{"compound": "Ba2MgO3", "space_group": "C2/c, no. 15", "method": "PBEsol", "formation enthalpy [eV per atom]": -2.63}
{"compound": "Mg3Y4Co2", "space_group": "P2/m, no. 10", "method": "r2SCAN", "formation enthalpy [eV per atom]": -0.10}
{"compound": "SrPtO3", "space_group": "R-3", "method": "PBEsol", "formation enthalpy [eV per atom]": -1.52}
{"compound": "Sn2PtS5Se", "space_group": "Cm, no. 8", "system": "ultrathin sheet, 1-layer-thick film", "method": "PET-MAD-S 1.6+D3(BJ) (machine-learned potential)", "formation enthalpy [eV per atom]": -0.49}
{"compound": "Cu3Sc2InO6", "space_group": "C2/m", "method": "MACE-MPA-0 (machine-learned potential)", "formation enthalpy [eV per atom]": -2.07}
{"compound": "Ta3Si", "space_group": "I-4", "method": "SevenNet-0 (machine-learned potential)", "formation enthalpy [eV per atom]": -0.45, "expt.": "Ta3Si (P42/n): formation enthalpy = -154 kJ/mol (298 K)"}
{"compound": "Sc2BiSe", "space_group": "R3m, no. 160", "method": "r2SCAN", "formation enthalpy [eV per atom]": -1.25}
{"compound": "LuNiAl2", "space_group": "Cmcm", "method": "r2SCAN+rVV10", "formation enthalpy [eV per atom]": -0.69}
{"compound": "La3GeS2", "space_group": "P-3m1, no. 164", "method": "HSE06", "remark": "doubtful: it includes the strain energy of another functional's geometry", "formation enthalpy [eV per atom]": -1.89}
{"compound": "Sc4Cu3Ag3", "space_group": "Amm2, no. 38", "method": "AM05", "remark": "doubtful: it includes the strain energy of another functional's geometry", "formation enthalpy [eV per atom]": -0.22}
{"compound": "RbSb2", "space_group": "C2/m", "method": "LDA", "remark": "doubtful: it includes the strain energy of another functional's geometry", "formation enthalpy [eV per atom]": -0.29}
{"compound": "BaPd2Ge", "space_group": "R-3m, no. 166", "method": "HSE06", "remark": "doubtful: it includes the strain energy of another functional's geometry", "formation enthalpy [eV per atom]": -0.78}
{"compound": "HfCu4Zn4", "space_group": "I4/mmm", "method": "r2SCAN", "formation enthalpy [eV per atom]": -0.07}
{"compound": "Zr2S3", "space_group": "C2/m, no. 12", "method": "LDA", "remark": "doubtful: it includes the strain energy of another functional's geometry", "formation enthalpy [eV per atom]": -1.90}
{"compound": "Mg2Y", "space_group": "I41/amd, no. 141", "method": "r2SCAN", "formation enthalpy [eV per atom]": -0.05, "expt.": "Mg2Y (P63/mmc): formation enthalpy = -36.01 kJ/mol (calorimetry)"}
{"compound": "Ba2Sc2O2Te3", "space_group": "C2/m, no. 12", "method": "PBEsol", "formation enthalpy [eV per atom]": -2.22}
{"compound": "Ta2Ni2GeSi", "space_group": "Pmc21, no. 26", "method": "r2SCAN", "formation enthalpy [eV per atom]": -0.58}
{"compound": "CaCo2B2N", "space_group": "I4/mmm, no. 139", "method": "PBEsol", "formation enthalpy [eV per atom]": -0.68}
{"compound": "In2GaAlN2P2", "space_group": "P1", "method": "LDA", "remark": "doubtful: it includes the strain energy of another functional's geometry", "formation enthalpy [eV per atom]": -0.39}
{"compound": "Sc4PN3", "space_group": "Pm-3m, no. 221", "method": "PBEsol", "formation enthalpy [eV per atom]": -1.60}
{"compound": "InGaAl2B2Sb6", "space_group": "C2, no. 5", "method": "PBEsol", "formation enthalpy [eV per atom]": 0.22}
{"compound": "CsScS2", "space_group": "P63/mmc, no. 194", "method": "PBEsol", "formation enthalpy [eV per atom]": -1.78}
{"compound": "Zr2Ag3", "space_group": "I4/mmm, no. 139", "method": "r2SCAN", "formation enthalpy [eV per atom]": -0.07}
{"compound": "Hf7C2N5", "space_group": "I4/mmm, no. 139", "method": "PBEsol", "formation enthalpy [eV per atom]": -1.67}